{"formula": "Bi2Pd", "sg": "Fm-3m", "experimental value": "Bi2Pd (I4/mmm): volume 24.46 Å³/atom (diffraction)", "xc": "PET-OMAD-S (machine-learned potential)", "average volume per atom [Å³/atom]": 25.8}
{"formula": "Sr5CdO6", "sg": "C2/m", "xc": "PBEsol+D3", "remark": "doubtful: it includes the strain energy of another functional's geometry", "formation energy [eV/atom]": -2.56}